First-principles data

Compound  Space group  Case  Method  Result  measured
Ag3NbS4  I-43m  -  PET-OMAD-S (machine-learned potential)  softest optical mode frequency at q = 0 (negative if unstable) 17.86 1/cm  -
HgBeMg2S4  R3m, rhombohedral  -  r2SCAN0  calculated band gap 3.07 eV  -
WMoSi2  P4mm  -  AM05  density of states N(E) averaged over approximately EF ± 0.2 eV 0.299 states/eV per atom; mean magnitude of the group velocity on the Fermi surface 4.291 10⁵ m/s  -
rock-salt ScN  Fm-3m  +4.5% uniaxial strain along [111]  WC  V/N 11.5 Å^3/atom  unstrained ScN (Fm-3m): volume = 11.46 Å³/atom (diffraction)
ZnCd3HgTe5  R3m, rhombohedral  -  SOGGA  ΔEf -0.28 eV per atom  -
In3PSb2  P3m1, trigonal  -  DFT-PBEsol  elastic stiffness constant C33 90.82 GPa; elastic stiffness constant C44 20.01 GPa; Poisson's ratio νH in the Hill approximation 0.300; theoretical Vickers hardness (Hv, empirical model) 3.346 GPa; vL (polycrystal) 3.774 km/s; polycrystalline transverse sound velocity 2.016 km/s  -
AlW  P6_3/mmc, hexagonal  -  DFT-HSE06  density of states N(E) averaged over approximately EF ± 0.2 eV 0.424 states/eV per atom; mean magnitude of the group velocity on the Fermi surface 8.000 10⁵ m/s  -
Al2Y6O  Fm-3m, cubic  -  DFT-PBEsol  bulk resistivity at room temperature 40.9 micro-ohm cm  -